Calculated properties

GW (G0W0@PBEsol) run on SiGe (space group Pmma, #51), pressurized to 3 GPa finished: calculated lowest direct bandgap = 1.000 eV
GW (G0W0@PBE) run on alpha-GeSe finished: calculated lowest direct bandgap = 1.259 eV [expt.: smallest direct gap = 1.21 eV (orthorhombic layered, 300 K, photoreflectance)]
r2SCAN run on Al₃Ga₂P₃As₂ (space group Cm, #8) finished: calculated lowest direct bandgap = 2.133 eV
LDA run on AlB₄N₅ (space group Cm, #8), pressurized to 4 GPa finished: calculated lowest direct bandgap = 2.398 eV